DFT results

KAlSb4 (space group Pnma); HSE06; calculated energy band gap: 0.7 eV
In2TeS2 (space group Cc); r2SCAN+rVV10; calculated energy band gap: 0.6 eV
MgFeSi2O6 (space group C2/c); r2SCAN+U; calculated energy band gap: 3.0 eV
Dy3GaO6 (space group Cmc21); HSE06 (remark: 4f levels left out); calculated energy band gap: 5.3 eV
Th2CN (space group P4/mmm); r²SCAN; calculated energy band gap: 0.0 eV
Al2CO (space group R-3m); r²SCAN; calculated energy band gap: 1.2 eV
BaPbSi2O6 (space group Cmcm); an optimally tuned hybrid with spin-orbit coupling; calculated energy band gap: 6.1 eV
LiSnI3 (space group R-3); HSE06; calculated energy band gap: 3.1 eV
CuPt-ordered Ga2AsP (space group R3m); HSE06+D3; calculated energy band gap: 2.0 eV; vs expt.: Ga2AsP (alloy, F-43m): band gap 2.0 eV (300 K)
BaCaZr2O6 (space group Imm2); G0W0 with spin-orbit coupling; calculated energy band gap: 5.7 eV
HfZr3 (space group P-6m2); r²SCAN; calculated energy band gap: 0.0 eV
MgP2O6 (space group C2/c); r²SCAN; calculated energy band gap: 6.7 eV